DFT results

Within DFT-PBEsol, tetragonal Pb₂ZrSnO₆ (space group P4/mmm) is found to have a volume of 14 Å³/atom.
Measurements on Bi2Se3 (R-3m) find a volume of 28.38 Å³/atom (diffraction). Within PBEsol+D3(BJ), rhombohedral Bi₂Se₃ is found to have a volume of 27 Å³/atom.
orthorhombic ordered NiGe₀.₅Si₀.₅ (space group Pmc2₁) (-1.5% biaxial strain parallel to (001)) was studied in WC, where its volume equals 12 Å³/atom.
Within rev-vdW-DF2, CuSnAl2S5 (space group P3m1) is found to have a volume of 18 Å³/atom.
cubic RuNi₂Cd (space group Fm3̄m) was studied in SCAN (remark: doubtful), where its volume equals 13 Å³/atom.
Within DFT-PBEsol, GeSi2C2Sn (space group Imm2) (-0.75% biaxial strain in the (010) plane) is found to have a volume of 15 Å³/atom.
orthorhombic Ir₅PdGe₂Si (space group Amm2) (under 3 GPa pressure) was studied in DFT-PBEsol, where its volume equals 14 Å³/atom.
monoclinic ordered Cd₀.₈Zn₀.₂Se₀.₂S₀.₈ (space group Cm) was studied in SevenNet-l3i5 (machine-learned potential), where its volume equals 26 Å³/atom.
rhombohedral ordered InP₀.₈As₀.₂ (space group R3m) was studied in GFN1-xTB (tight binding), where its volume equals 27 Å³/atom.
tetragonal In₃Te₂S (space group I4/mmm) (under 6 GPa pressure) was studied in DFT-r2SCAN, where its volume equals 25 Å³/atom.
cubic IrCuAl (space group F4̄3m) was studied in DFT-PBEsol, where its volume equals 15 Å³/atom.
tetragonal ordered W₀.₅Mo₀.₅S₃ (space group P4/mmm) was studied in DFT-r2SCAN, where its volume equals 25 Å³/atom.
ilmenite-type MgSnO₃ was studied in rigid-ion Morse (force field), where its volume equals 11 Å³/atom.
Within DFT-PBEsol, CaPb2 (space group P63/mmc) (-2% biaxial strain in the (0001) plane) is found to have a volume of 30 Å³/atom.
Within DFT-PBE, Zr3CN (space group R3c) (+3.6% biaxial strain in the (0001) plane) is found to have a volume of 16 Å³/atom.
Within MACE-MPA-0 (machine-learned potential), tetragonal Mn₆AuGaC₂ (space group P4/mmm) is found to have a volume of 12 Å³/atom.
monoclinic TaVMoO₈ (space group Cm) (under 7.5 GPa pressure) was studied in DFT-r2SCAN, where its volume equals 13 Å³/atom.
Within PET-MAD-S 1.6 (machine-learned potential), tetragonal HfWS₅ (space group I4mm) is found to have a volume of 34 Å³/atom.
As measured, BiFeO3 (R3c) has a volume of 12.48 Å³/atom (diffraction). BiFeO3 (space group R3c) was studied in DFT-PBEsol (remark: not the ground state), where its volume equals 12 Å³/atom.
Within DFT-PBEsol, hexagonal SnGa (space group P6₃mc) is found to have a volume of 28 Å³/atom.
In the lab, unstrained SiC (P3m1) shows a volume of 10.34 Å³/atom (diffraction). Within DFT-r2SCAN, 19H-SiC (space group P3m1) (+1% biaxial strain parallel to (101̄0)) is found to have a volume of 11 Å³/atom.
Experiment gives unstrained YNi (Pnma) a volume of 20.34 Å³/atom (diffraction). Within MACE-MPA-0 (machine-learned potential), FeB-type YNi (-0.8% biaxial strain parallel to (001)) is found to have a volume of 20 Å³/atom.
TaSiC2 (space group P3m1) (-1.2% biaxial strain in the (0001) plane) was studied in DFT-PBEsol, where its volume equals 12 Å³/atom.
Experimentally, AgInTe2 (I-42d) has a volume of 33.02 Å³/atom (diffraction). Within PET-MAD-S 1.6 (machine-learned potential), tetragonal AgInTe₂ (space group P4̄m2) is found to have a volume of 34 Å³/atom.
trigonal ordered MoS₁.₅Se₀.₅ (space group P3̄m1) (P3̄m1 chemical order, 5% hetero-pairs) was studied in GFN1-xTB (tight binding) (remark: doubtful: it relaxed to a cell whose proportions differ from the given one's by over 8%), where its volume equals 19 Å³/atom.
monoclinic ordered CoGe₀.₂₅Si₀.₇₅ (space group P2₁) (under 7.5 GPa pressure) was studied in DFT-PBE, where its volume equals 11 Å³/atom.
LaPbGe (space group P-6m2) was studied in PET-OMat-S (machine-learned potential), where its volume equals 29 Å³/atom.
Within DFT-PBEsol, rhombohedral ordered Ga₀.₅Al₀.₅Sb₀.₂₅As₀.₇₅ (space group R3m) (+3% biaxial strain parallel to (112̄0)) is found to have a volume of 25 Å³/atom.
Within PET-MAD-S 1.6 (machine-learned potential), rhombohedral ordered SnSe₀.₇₅Te₀.₂₅ (space group R3̄m) is found to have a volume of 29 Å³/atom.
monoclinic CuSbS₂O₈ (space group Pm) (-1.6% biaxial strain parallel to (001)) was studied in PET-MAD-S 1.6 (machine-learned potential), where its volume equals 13 Å³/atom.
As measured, unstrained Ti (P63/mmc) has a volume of 17.66 Å³/atom (diffraction). α-Ti (ε_[11̄00] = +1.5%, uniaxial) was studied in DFT (LDA), where its volume equals 16 Å³/atom.
rhombohedral K₆OBr₄ (space group R3̄c) was studied in DFT-PBE, where its volume equals 34 Å³/atom.